VSeO4 (space group P21/c), ferromagnetic configuration by PBEsol => average volume per atom 13 Å³/atom
Ta4Co7Ge6 (space group Im-3m) by r²SCAN (remark: doubtful) => average volume per atom 13 Å³/atom
FeCo2As2O9 (space group I4cm) by PBE+U => average volume per atom 15 Å³/atom
Pt3Ni4Ge3Si (space group P3m1), under biaxial strain of +1.6% in the (0001) plane by r²SCAN => average volume per atom 14 Å³/atom
Ge2Bi2Te5 (space group R3m) by rev-vdW-DF2 => average volume per atom 32 Å³/atom
LaNbC2 (space group P4/mmm) by r²SCAN => average volume per atom 15 Å³/atom
SrVP2 (space group Cmce) by PET-OMat-S (machine-learned potential) => average volume per atom 24 Å³/atom
AuIn3 (space group P42/mnm) by PBEsol => average volume per atom 26 Å³/atom
cristobalite-type BAsO4 (space group I-4), under biaxial strain of -3% in the (001) plane by optB86b-vdW => average volume per atom 11 Å³/atom [experiment: unstrained BAsO4 (I-4): volume = 11.26 Å³/atom (diffraction)]
Al by PBEsol => average volume per atom 16 Å³/atom [experiment: volume = 16.41 Å³/atom (diffraction)]
SnSiO4 (space group P21/c), at 2 GPa by PET-MAD-S 1.6 (machine-learned potential) => average volume per atom 10 Å³/atom
SbYS3 (space group R3c), at 0.5 GPa by PBEsol => average volume per atom 25 Å³/atom